Simulation summary

crystal & symmetry & case & method & remark & V/N [A^3/atom] & measured \\
\hline
C$_{22}$H$_{12}$S$_{4}$ & No. 2 & - & PET-OMat-S+D3(BJ) (machine-learned potential) & - & 10.8 & volume = 10.92 Å³/atom (93 K, diffraction) \\
Pt1 Ru8 & No. 139 & - & r2SCAN+SOC & - & 13.7 & - \\
Co1 Fe5 Pt6 & No. 71 & - & SevenNet-l3i5 (machine-learned potential) & - & 13.9 & - \\
Ti2RuNiBi2 & I-42d & +1.6% biaxial strain in the (001) plane & r2SCAN+SOC & - & 19.6 & - \\
Cs2 Pb2 S1 Te2 & No. 12 & - & MACE-MPA-0+D3(BJ) (machine-learned potential) & - & 43.2 & - \\
Pd4 V5 W3 & No. 107 & I4mm-ordered, unlike-pair fraction 67% & DFT (r2SCAN) & - & 14.5 & - \\
Al1 Ir4 Nb1 & No. 216 & - & hybrid DFT (HSE06) & - & 15.7 & - \\
Ti6Fe5Al & Immm & at 12 GPa & DFT (PBEsol) & - & 12.2 & - \\
ordered Rb$_{0.5}$K$_{0.5}$HI$_{2}$ & No. 79 & - & DFT (r2SCAN) & - & 36.6 & - \\
Mn1 Ni2 & No. 11 & uniaxial [100] strain of -3% & DFT (PBEsol) & - & 10.6 & - \\
MnCu2Ga & P4/mmm & - & MACE-MPA-0 (machine-learned potential) & not the ground state & 13.1 & - \\
MoAg & Pmma & - & SevenNet-0 (machine-learned potential) & - & 16.3 & - \\
C$_{4}$H$_{6}$Se$_{4}$ & No. 14 & - & vdW-DF2 & - & 14.6 & - \\
ordered Mg$_{0.4}$Zn$_{0.6}$S$_{0.4}$Se$_{0.6}$ & No. 44 & +2% isotropic strain within the (010) plane & DFT (PBEsol) & - & 23.0 & - \\
P4 Sn3 & No. 215 & +1.6% isotropic strain within the (111) plane & hybrid DFT (HSE06) & - & 25.6 & - \\
Ag2 Ba2 S5 U1 & No. 12 & - & DFT (PBEsol) & - & 24.3 & - \\
ordered Cd$_{0.375}$Zn$_{0.625}$Se$_{0.5}$Te$_{0.5}$ & No. 160 & uniaxial [0001] strain of -2.25% & Stillinger-Weber (force field) & - & 27.0 & - \\
ordered GaTe$_{0.5}$S$_{0.5}$ & No. 164 & uniaxial [1-100] strain of -0.8% & r2SCAN+D3(BJ) & - & 25.7 & - \\
Ta1 V8 & No. 139 & - & MACE-MPA-0 (machine-learned potential) & - & 13.9 & - \\
Ba1 La2 O5 Pd1 & No. 127 & - & SevenNet-0 (machine-learned potential) & - & 16.0 & - \\
Al2 S1 Se1 Te1 & No. 1 & - & PET-OMat-S (machine-learned potential) & - & 27.5 & - \\
Hf2 S4 Se2 Ti1 & No. 156 & - & PET-MAD-S 1.6+D3(BJ) (machine-learned potential) & - & 22.1 & - \\
F6 Fr2 Ni1 & No. 225 & - & hybrid DFT (HSE06) & - & 21.6 & - \\
Al2 Hf1 Ti2 Zn2 & No. 8 & Cm-ordered, unlike-pair fraction 70% & SevenNet-0 (machine-learned potential) & - & 16.5 & - \\
1T-SiTe2 & P-3m1 & - & DFT (LDA) & - & 25.8 & - \\
Cr1 Ir6 Ta1 & No. 123 & - & OFR2 & - & 14.2 & - \\
α-zinc phosphide & No. 137 & - & PET-OMAD-S+D3(BJ) (machine-learned potential) & - & 17.3 & volume = 18.59 Å³/atom (diffraction) \\
Sr2Pd4As3Pb & P-4m2 & - & DFT (r2SCAN) & - & 21.2 & - \\
Fe1 S4 W3 & No. 2 & - & DFT (r2SCAN) & - & 17.0 & - \\
Mg2 Pb1 S4 Zn1 & No. 156 & - & MACE-MPA-0 (machine-learned potential) & - & 25.1 & - \\
Cd5SeTe4 & I-4m2 & - & MACE-MPA-0 (machine-learned potential) & - & 35.4 & - \\
Ag2Mo2O7 & P-1 & - & DFT (PBEsol) & - & 13.4 & volume = 13.37 Å³/atom (diffraction) \\